Calculated properties

Ag4CuIn (P4/mmm)
functional: r²SCAN
volume: 17 Å³/atom

LiCu4Zn4 (I4/mmm)
functional: HSE03
volume: 13 Å³/atom

Ba2CaMgPt4Ga4 (C2/m)
functional: GGA-PBEsol
volume: 22 Å³/atom

HfNi8 (I4/mmm)
functional: GGA-PBEsol
volume: 11 Å³/atom

Ta2Rh3 (Fdd2)
functional: PET-OMat-S (machine-learned potential)
volume: 16 Å³/atom

Ba2LaRu6Sb6 (Fmmm)
functional: GGA-PBEsol
remark: doubtful: it relaxed to a cell whose proportions differ from the given one's by over 8%
volume: 23 Å³/atom

CaSc2O4 (Cmcm)
functional: GGA-PBEsol
volume: 12 Å³/atom
experiment: CaSc2O4 (Pnma): volume = 12.20 Å³/atom (diffraction)

Mg2Cu (Fddd)
functional: r²SCAN
volume: 18 Å³/atom
experiment: volume = 18.22 Å³/atom (diffraction)

Ba2Pt2Al (R-3m)
functional: SevenNet-0 (machine-learned potential)
volume: 36 Å³/atom

Cd2BiSbO6 (R3)
functional: SevenNet-l3i5 (machine-learned potential)
volume: 14 Å³/atom

AgHgSI (Pmma)
functional: AM05
volume: 29 Å³/atom
experiment: volume = 29.06 Å³/atom (diffraction)

La6AlCrO2 (Fm-3m)
functional: r²SCAN
remark: doubtful: two programs disagree under PBEsol
volume: 26 Å³/atom

In3SbTe2 (Immm)
functional: r²SCAN
volume: 29 Å³/atom

Mo2Al (P-3m1)
functional: EAM (force field)
volume: 17 Å³/atom

Ni9PbGe2 (P-3m1)
functional: GGA-PBEsol
volume: 12 Å³/atom

In4Sn (P4/nbm)
functional: PET-OMAD-S (machine-learned potential)
volume: 27 Å³/atom